According to v2-sregTM, Cu3SbSe4 (space group P-43m) (on the lattice of Cu3AsSe4) has a theoretical band gap of 0.00 eV. Experiment gives unstrained Cu3SbSe4 (I-42m) a band gap of 0.31 eV (298 K). According to WC, MnGa₄ (space group Pnnm, #58) (remark: not the ground state) has a theoretical band gap of 0.00 eV. As measured, MnGa4 (Im-3m) has a band gap of 0 eV (a metal, no gap). According to HISS+SOC, SrYSi (space group P4/nmm, #129) (using the SrYGa cell parameters) has a theoretical band gap of 0.00 eV. According to DFT-PBEsol, K₃PbSe₃ (space group C2/m, #12) has a theoretical band gap of 0.61 eV.